Calculations on a Pd atom occupying a Zr lattice site (Pd_Zr) in K2NiF4-type Ba₂ZrO₄ (on 1 of 5 sublattice sites) with r2SCAN+rVV10 yield a substitution energy of 9.21 eV.

Calculations on a neutral O vacancy (V_O) (site 2 of 3) in triclinic CuB₂SnO₆ [#2] (30-site supercell) with GGA-PBEsol yield a net spin magnetic moment per cell of 1 μ_B and a maximum atom-resolved spin moment of 0.442 μ_B.

Calculations on the (100) orthorhombic Ag₅Sn surface [#65] (thickness t = 6.3 Å) with WC yield a near-Fermi-level density of states (DOS, window half-width ≈ 0.2 eV) of 0.366 states/eV per atom.

With r²SCAN, we obtain for the (110) surface of RhCo2Ni [P4mm] (7.2 Å film) a net magnetization of 1.45 Bohr magnetons per atom.

Calculations on monoclinic Lu₄Te₃O₄ [#12] with mBJ (remark: doubtful) yield a hole eff. mass (directional harmonic avg.) of 0.054 m_0.

Calculations on Se substituting for Te in Sc7Te [Cmcm] (1 in 4) with HSE (remark: doubtful: it includes the strain energy of another functional's geometry) yield a substitution energy of -0.69 eV.

Calculations on a sheet of ZrS2I2 [P-1] (3 layers) with r2SCAN+D3(BJ)-ATM yield an ionization potential of 6.18 eV.

With HSE, we obtain for orthorhombic CsRbBr₂F₂ [#63] a modulus of rigidity (Hill average) of 6.53 GPa, a Young's modulus (Voigt–Reuss–Hill average) of 17.44 GPa, a mixing enthalpy with respect to I4/mmm RbBrF and I4/mmm CsBrF of 6.123 meV atom⁻¹, a Poisson's ratio (Voigt–Reuss–Hill average) of 0.335, a longitudinal sound velocity vl (polycrystalline) of 2.609 km s⁻¹ and an isotropic aggregate VS of 1.301 km s⁻¹.

Calculations on a Rb atom occupying a Ba lattice site (Rb_Ba) (10-fold site) in monoclinic Ba₂GeBi₂ [#12] (on 1 of 12 sublattice sites) with HSE yield a substitution energy of 1.86 eV.

Calculations on 3R-Lu₂CCl₂ with r2SCAN+D3(BJ) yield an electron effective mass m* of 0.50 m_0.

With SOGGA, we obtain for the (010) surface of BaSI [C2/m] (12.7 Å film) (remark: doubtful: it includes the strain energy of another functional's geometry) a surface formation energy of 0.28 J m⁻².

Calculations on the (110) cubic TiMo₂Al surface [#216] (thickness t = 11.0 Å) with HSE yield a computed bandgap of 0.00 eV.

With r2SCAN+D3(BJ)-ATM, we obtain for a neutral H interstitial (Hᵢ) in cubic Ba₂WInO₆ [#225] (relative to the pure elements, supercell of 30 atoms) (remark: doubtful: it includes the strain energy of another functional's geometry) a formation energy of 1.97 eV.

Calculations on monoclinic La₃Ag₅Zn₆ [#12] with r2SCAN+D4 yield a near-Fermi-level density of states (DOS, window half-width ≈ 0.4 eV) of 0.545 states/eV per atom.

With B1WC, we obtain for orthorhombic GaAlS₂Se [#36] a computed bandgap of 2.39 eV.

With HISS, we obtain for a (010)-cut slab of Ba₄Ag₂N (thickness t ≈ 12 Å (ordered-cell indices)) a computed bandgap of 0.00 eV.

Calculations on CdSn4Se5 [I4/m] with GGA-PBEsol yield a lowest q = 0 optical phonon frequency ν_opt (minus sign if imaginary) of 17.71 cm^-1.

Calculations on Te substituting for Sb in Ga4P3Sb [P1] (1 in 4) with GGA-PBEsol yield a computed largest eigenvalue gap in the neighborhood of the Fermi level of 0.481 eV and a computed electronic gap between occupied and empty levels of 0.000 eV.

Calculations on orthorhombic ErPt [#62] with GGA-PBEsol yield a near-Fermi-level density of states (DOS, window half-width ≈ 0.2 eV) of 3.572 states/eV per atom, a degree of spin polarisation around EF of -88.31 % and a maximum atom-resolved spin moment of 2.592 μ_B. When it is measured, the ordered moment is 8.1 μB (polycrystal, for Er, 4.2 K, neutron diffraction).

With GGA-PBEsol, we obtain for monoclinic In₈Bi₃P₅ [#5] a computed bandgap of 0.00 eV.

With AM05, we obtain for tetragonal CaZn₁₁ [#141] a near-Fermi-level density of states (DOS, window half-width ≈ 0.4 eV) of 0.197 states/eV per atom.

With r2SCAN-L, we obtain for a neutral Ta vacancy (V_Ta) (4-fold site) in T2-Ta₅B₂Si (relative to the pure elements, supercell of 32 atoms) (remark: doubtful: it includes the strain energy of another functional's geometry) a formation energy of 2.65 eV.

Calculations on the (100) surface of In4GaP4As [Imm2] (4.1 Å film) with TM (remark: doubtful: it includes the strain energy of another functional's geometry) yield a surface formation energy of 0.58 J m⁻².

Calculations on rhombohedral Ga₄AlAs₄Sb [#160] with OFR2 yield a computed bandgap of 0.00 eV.